rock-salt LaP (space group Fm-3m, no. 225) / TPSS / density of states within about 0.4 eV of the Fermi energy: 0.135 states/eV per atom
hcp La (space group P6_3/mmc, no. 194) / DFT (PBEsol) / mean atomic volume: 34.5 Å^3/atom; vs measured: La (Fm-3m): volume = 37.03 Å³/atom (diffraction)
ordered Mg0.5Zn0.5O (space group R-3m, no. 166), (0001)-plane biaxial strain: +3% / PET-MAD-S 1.6 (machine-learned potential) / strain energy: 18.63 meV/atom / average in-plane stress (tensile positive): 10.06 GPa
T2-MgAl2C2 / PET-OMat-S (machine-learned potential) / mean atomic volume: 11.5 Å^3/atom; vs measured: volume = 11.49 Å³/atom (298 K, diffraction)
ordered Sn0.5Si0.5O2 (space group I4_1/a, no. 88) / PET-OMAD-S (machine-learned potential) / Voigt–Reuss–Hill shear modulus: 70.37 GPa / polycrystalline Young's modulus (Hill): 188.8 GPa / second-order elastic constant C11: 394.6 GPa / second-order elastic constant C12: 182.6 GPa / second-order elastic constant C13: 136.9 GPa / second-order elastic constant C33: 207.5 GPa
cubic ReO3, (111)-plane biaxial strain: -3% / DFT (r2SCAN) / mean Fermi speed: 9.107 10⁵ m/s / orientationally averaged unscreened plasma frequency: 5.998 eV / in-plane Drude plasma frequency: 5.909 eV / unscreened plasma frequency along c: 6.175 eV / directionally averaged resistivity–mean free path product: 12.64 10⁻¹⁶ Ω m² / basal-plane resistivity scaling figure of merit (ρ_0λ): 12.87 10⁻¹⁶ Ω m²; vs measured: ReO3 (Pm-3m): plasma energy = 5.5 eV (by Drude analysis of optical data, on a bulk sample); unstrained ReO3 (Pm-3m): plasma energy = 5.5 eV
body-centered cubic Na, at 8 gigapascals / DFT (r2SCAN) / electrical resistivity at 300 K: 2.3 micro-ohm cm; vs measured: Na (bcc, Im-3m) at ambient pressure: resistivity = 4.77 μΩ cm (293 K)
Ga3NP2 (space group P3m1) / DFT (PBEsol) / a-axis lattice constant: 3.638 Å / c lattice constant: 8.946 Å / crystal density: 4.617 g/cm3 / mean distance to the closest neighbouring atom: 2.153 Å
MoTaW2 (space group P4/mmm, no. 123) / DFT (PBEsol) / electrical resistivity at 300 K: 4.0 micro-ohm cm
cubic ZnSe, at 1 gigapascals / DFT (PBE) / mean atomic volume: 23.2 Å^3/atom; vs measured: ZnSe (F-43m) at ambient pressure: volume = 22.76 Å³/atom (diffraction)
AlB2N3 (space group I-4m2), -0.5% biaxial strain in the (100) plane / DFT-LDA / effective mass of electrons: 0.43 m_e
VIr3 (space group Pm-3m, no. 221) / DFT (PBEsol) / crystal density: 19.08 g/cm3 / mean distance to the closest neighbouring atom: 2.683 Å / a-axis lattice constant: 3.794 Å / mean V-site bond distance (CN = 12): 2.683 Å; vs measured: a = 3.812 Å (L1_2)
YGaN2 (space group P3m1, no. 156) / DFT (PBEsol) (remark: doubtful) / reciprocal of the direction-averaged inverse hole effective mass: 1.643 m_e
ordered PtGe0.5Si0.5 (space group P4/mmm, no. 123) / DFT (PBEsol) / density of states within about 0.2 eV of the Fermi energy: 0.480 states/eV per atom / mean Fermi speed: 6.753 10⁵ m/s / orientationally averaged unscreened plasma frequency: 6.748 eV / in-plane Drude plasma frequency: 6.746 eV / unscreened plasma frequency along c: 6.752 eV / directionally averaged resistivity–mean free path product: 8.484 10⁻¹⁶ Ω m²
rock-salt BaS (space group Fm-3m), at 6 GPa / rSCAN / mean atomic volume: 29.9 Å^3/atom; vs measured: BaS (Fm-3m) at ambient pressure: volume = 32.58 Å³/atom (diffraction)
hcp Mg (space group P6_3/mmc, no. 194), (0001)-plane biaxial strain: +1.5% / DFT (PBEsol) / mean atomic volume: 23.1 Å^3/atom; vs measured: unstrained Mg (P63/mmc): volume = 23.79 Å³/atom (diffraction)
cubic Li3Sb, -0.75% uniaxial strain parallel to [111] / HSE06@PBE / theoretical smallest valence-to-conduction band gap at the same k-point: 3.060 eV; vs measured: Li3Sb (Fm-3m): smallest direct gap = 3.1 eV (film, optical)
rock-salt PbTe (space group Fm-3m, no. 225) / PET-OMAD-S (machine-learned potential) / mean atomic volume: 33.4 Å^3/atom; vs measured: volume = 29.18 Å³/atom (diffraction)
Heusler NbNi2Al / DFT (PBEsol) / density of states within about 0.2 eV of the Fermi energy: 0.632 states/eV per atom / mean Fermi speed: 3.153 10⁵ m/s / Voigt–Reuss–Hill shear modulus: 56.90 GPa / polycrystalline Young's modulus (Hill): 155.8 GPa / second-order elastic constant C11: 238.5 GPa / second-order elastic constant C12: 179.3 GPa
SiS2 (space group P41212) / DFT (PBEsol) / second-order elastic constant C13: 17.04 GPa / second-order elastic constant C33: 33.33 GPa / second-order elastic constant C44: 34.07 GPa / ν_VRH: 0.185 / polycrystalline longitudinal sound velocity: 4.778 km/s / transverse elastic wave velocity in the polycrystal: 2.969 km/s
rock-salt NaF (space group Fm-3m), -1% uniaxial strain along [111] / GW (G₀W₀@PBE) / theoretical E_g: 10.56 eV; vs measured: unstrained NaF (Fm-3m): optical gap = 10.71 eV
cubic CsK2Sb / DFT (PBEsol) / min. optical phonon freq. at Γ (imag. as negative): 50.16 cm-1
KAg3Br4 (space group Pm-3m, no. 221) / DFT-LDA (remark: doubtful: it includes the strain energy of another functional's geometry) / mixing enthalpy with respect to Fm-3m AgBr and Fm-3m KBr: 77.01 meV/atom
Ga2AsN (space group P-4m2) / DFT (PBEsol) / transverse elastic wave velocity in the polycrystal: 2.932 km/s / Debye temperature (elastic): 383.5 K